compound, space group, case, functional, remark, result, experiment
Mg5Y, R32, "neutral vacant Mg site (VMg) (next to 10 Mg and 2 Y), Mg-rich environment, 24 atoms per supercell", revTPSS, doubtful: it includes the strain energy of another functional's geometry, formation energy 1.11 eV, -
Ba2Ag2Cu2Se3S, Cm, -, r²SCAN+SOC, -, formation energy -1.02 eV per atom, -
In8Te4Se3S, P3m1, "neutral S self-interstitial (S_i), 48-atom supercell, elemental reference states", GGA-PBEsol, doubtful: it includes the strain energy of another functional's geometry, formation energy -0.24 eV, -
Ti2CoIr3, R-3m, -, MACE-MPA-0 (machine-learned potential), -, volume 14.9 Å³ per atom, -
HgIn2PbICl3, Cm, -, PET-OMat-S+D3(BJ) (machine-learned potential), -, transverse speed of sound in a polycrystal 1.179 km/s; elastic Debye temperature 124.8 K, -
YZr2Cu9, R-3m, "neutral vacant Cu site (VCu) (site 1 of 3), 36-atom supercell, elemental reference states", HSE, doubtful: it includes the strain energy of another functional's geometry, formation energy 2.03 eV, -
Hf5Zr3S4, Cm, -, PET-OMat-S (machine-learned potential), -, shear modulus (Hill average) 61.12 GPa; Young's modulus (Hill average) 157.4 GPa; highest zone-centre vibration of the computed cell 315.9 cm⁻¹; energy of mixing from Hf2S and Zr2S in the P63/mmc structure 2.497 meV/atom; Poisson's ratio (Hill average) 0.288; longitudinal speed of sound in a polycrystal 4.761 km/s, -
SnTiO3, P-1, "Pb substituting for Sn, 1 in 6", r²SCAN+rVV10, -, calculated widest gap near the Fermi level 2.315 eV; calculated gap between filled and empty levels 2.315 eV, "undoped SnTiO3 (R-3): band gap 1.82 eV (powder, diffuse reflectance)"
SrPb3TiVO8, Amm2, -, PET-OMat-S (machine-learned potential), -, volume 14.3 Å³ per atom, -
aluminium diboride (AlB2), P6/mmm, "substitutional Zn on the Al site (ZnAl), substituted fraction x = 1/8", SCAN, doubtful: it includes the strain energy of another functional's geometry, substitution energy 0.81 eV, -
In7P5Sb2, P1, "neutral P antisite on the Sb site (PSb) (site 1 of 2), periodic cell with 28 atoms", HSE, -, calculated widest gap near the Fermi level 0.610 eV; calculated gap between filled and empty levels 0.610 eV, -
Cs2TaBr6 (0001), P-3m1, 12.5 Å thick, PET-OMat-S (machine-learned potential), -, surface energy 0.01 J/m², -